BeCdSn2P4 [I-4] by HSE06 → mean atomic volume 22 Å3/atom
BaPd3Hf4O12 [Im-3], (411) surface by r2SCAN+rVV10 (remark: may be polar) → surface energy γ 1.7 J/m^2
sulvanite-type copper vanadium telluride, temperature: 300 by r2SCAN+rVV10 → lattice thermal conductivity along the c axis at room temperature (BTE, r2SCAN) 6.90 W/(m K)
ScSbTe3 [C2/c], temperature: 600, bands: hse06, carriers: holes, doping: 19 by phonons at Γ and the response to a field (r2SCAN+rVV10) → AMSET input static dielectric constant ε_0 25.1, effective POP energy 18 meV
ZrNbN [P4/nmm], spin-orbit: if heavy by isotropic Eliashberg theory in r2SCAN → isotropic Eliashberg T_c 1.9 K
Hf2TiO6 [P42/mnm] by r2SCAN+U → magnetization M 0.0 μB per atom
Mo2CH [R-3m] by r2SCAN → density ρ 8.99 g/cm³, signed distance to the hull of all other phases (positive above) 38 meV/atom, cohesive energy per atom 5.42 eV atom⁻¹, electronic DOS g(E_F) 0.44 per eV per atom
marcasite-type RuTe2 [Pnnm] by r2SCAN → mean atomic volume 23 Å3/atom [measured: volume 22.66 Å³/atom (diffraction)]
Mg3P16Te3 [Pmn2_1] by HSE06 → calculated direct band gap 1.09 eV, calculated band gap in the presence of spin-orbit coupling 1.09 eV
ScSbSe3 [Pnma] by HSE06 → calculated energy band gap 1.6 eV
Y2NF2 [P-3m1] by r2SCAN+D4, from the optical spectrum → plasma frequency ω_p of the free electrons 4.14 eV
anatase hafnium(IV) oxide [I4_1/amd] by PBE0 (remark: without LO-TO splitting) → ω_max(Γ) 657 1/cm [measured: HfO2 (P21/c): highest zone-centre phonon 773 cm⁻¹ (Raman scattering)]
W2O3(PO4)2 [R-3m] by r2SCAN+U → calculated direct band gap 1.52 eV
AlNbO4 [I41md], temperature: 300 by HSE06 → lattice thermal conductivity along the c axis at room temperature (BTE, HSE06) 6.07 W/(m K) [measured: AlNbO4 (C2/m): thermal conductivity 2 W/(m K) (polycrystal, 90.6% dense, 298 K, laser flash with DSC heat capacity)]
Mo2Os7C [P-6m2] by r2SCAN → calculated energy band gap 0.0 eV
Cs2Rh2AlAs2Te2 [P-4m2] by r2SCAN → ΔH_f -0.8 eV atom⁻¹